First-principles data

formula; space group; case; theory; remark; result; observed
HfWNbC3; P3m1; N substituting for C (next to 3 Hf and 3 W), 16.7% N; r2SCAN; -; "a-axis lattice constant 3.172 Å; c lattice constant 7.742 Å; average distance from the dopant site to its 6 nearest neighbors 2.292 Å; relative change in volume per atom -0.256 %"; -
Sc₃Pd₁₂Sn; P4/mmm, no. 123; V_Pd× center (site 2 of 5), 32-atom host supercell; rMS-RPBEl; -; electronic DOS in a window of about ±0.4 eV centered on the Fermi energy 0.615 states/eV per atom; -
Y₆AlTe₂(101̄0) slab; P6̄2m, no. 189; 7.1-Å-thick slab; HISS; doubtful: it includes the strain energy of another functional's geometry; surface energy γ 0.7 J/m^2; -
BaPdI4O12; P1; -; HSE06; -; "calculated largest spacing between adjacent energy levels near the Fermi level 3.938 eV; calculated HOMO-LUMO energy gap ΔEHL 3.938 eV"; band gap = 1.97 eV (UV-vis diffuse reflectance)
Au₃Ge₂(100) slab; P1̄, no. 2; 9.8-Å-thick slab; PBEsol; -; electron work function 4.6 eV; -
SnPSe₃; Pc, no. 7; Ge_P center (site 1 of 2), sublattice concentration 1/8; HSE06; doubtful: this method may have relaxed the cell to another structure than the given one; substitution energy 0.9 eV; -
monoclinic Y₄Al₂O₉; -; -; LDA; -; volume 13 A^3/atom; volume = 13.60 Å³/atom (293 K, diffraction)
chalcopyrite AgInS2; I-42d; Na substituting for In, 1 in 8; rev-vdW-DF2; -; "calculated largest spacing between adjacent energy levels near the Fermi level 0.494 eV; calculated HOMO-LUMO energy gap ΔEHL 0.000 eV"; undoped AgInS2 (I-42d): band gap = 1.87 eV (300 K)